DFT results

[SevenNet-0 (machine-learned potential)] ordered BiTe₀.₅Se₀.₅ (R3̄m, no. 166) (remark: doubtful: it relaxed to a cell whose proportions differ from the given one's by over 8%): cell volume per atom = 31 Å^3/atom
[LAK] WGeSi (I4mm, no. 107), (001) in-plane biaxial strain of +0.75%: cell volume per atom = 15 Å^3/atom
[DFT-PBEsol] W3MoO12 (Amm2), -1% uniaxial strain along [100]: cell volume per atom = 14 Å^3/atom
[DFT-PBEsol] B3NPAs (Cm), at 5 GPa: cell volume per atom = 10 Å^3/atom
[PET-OMat-S (machine-learned potential)] Fe₃Sn (Pm3̄m, no. 221): cell volume per atom = 14 Å^3/atom [measured: Fe3Sn (P63/mmc): volume = 13.98 Å³/atom (diffraction)]
[PET-OMat-S (machine-learned potential)] Ti2Mo2CN (Imm2), -0.8% biaxial strain in the (100) plane: cell volume per atom = 13 Å^3/atom
[DFT-PBEsol] ordered LiCl₀.₇₅Br₀.₂₅ (C2/m, no. 12), (001) in-plane biaxial strain of -1.5%: cell volume per atom = 17 Å^3/atom
[PET-OMat-S (machine-learned potential)] ordered Hf₀.₄Zr₀.₆C (R3̄m, no. 166), (101̄0) in-plane biaxial strain of +1%: cell volume per atom = 13 Å^3/atom
[GFN1-xTB (tight binding)] GeSi3 (Pmma): cell volume per atom = 22 Å^3/atom
[MACE-MPA-0 (machine-learned potential)] Li₂SrSiO₄ (P3₁21, no. 152): cell volume per atom = 12 Å^3/atom
[DFT (r2SCAN)] Li₂HN (R3m, no. 160): cell volume per atom = 8 Å^3/atom
[SevenNet-0 (machine-learned potential)] Zr₄Cu₄HgGe (Cmmm, no. 65): cell volume per atom = 17 Å^3/atom
[DFT-PBEsol] Ba₃ZrNb₂O₉ (P4/mmm, no. 123): cell volume per atom = 14 Å^3/atom
[DFT-PBE] HfMoN₂ (P6̄m2, no. 187), (0001) in-plane biaxial strain of -3%: cell volume per atom = 12 Å^3/atom
[DFT-PBE] Ag₃CuIn₄ (Pmm2, no. 25): cell volume per atom = 21 Å^3/atom
[PET-OMat-S (machine-learned potential)] TiN: cell volume per atom = 10 Å^3/atom [measured: volume = 9.51 Å³/atom (diffraction)]